BN (P63/mmc): calculated and measured properties

C11: calculated: rVV10 859.1 GPa | experiment: 788 GPa (hexagonal layered, Brillouin scattering); 811 GPa (hexagonal layered, inelastic x-ray scattering)
Electronic dielectric constant: calculated: r2SCAN 3.61; HSE06 3.54; r2SCAN+rVV10 shifted to the HSE06 gap 3.54; r2SCAN+rVV10 and r2SCAN 3.64 | experiment: 4.95 (hexagonal, in the basal plane, 298 K, pyrolytic, infrared reflectance); 2.86 (hexagonal (hBN), along c, optical measurements)